DFT results

ScCu3In2O6 [C2/m] was studied in DFT-r2SCAN, where its volume equals 13 Å³/atom.
Within DFT (LDA), Hf2ZrTiO8 [Pmm2] (3 GPa) is found to have a volume of 10 Å³/atom.
InGaZnO4 [R3m] (under uniaxial strain of -1.5% in the [0001] direction) was studied in DFT-PBEsol, where its volume equals 12 Å³/atom.
WS2 [P63/mmc] (+2% (0001) biaxial strain) was studied in DFT (LDA), where its volume equals 18 Å³/atom. In the lab, unstrained WS2 (P63/mmc) shows a volume of 17.68 Å³/atom (diffraction).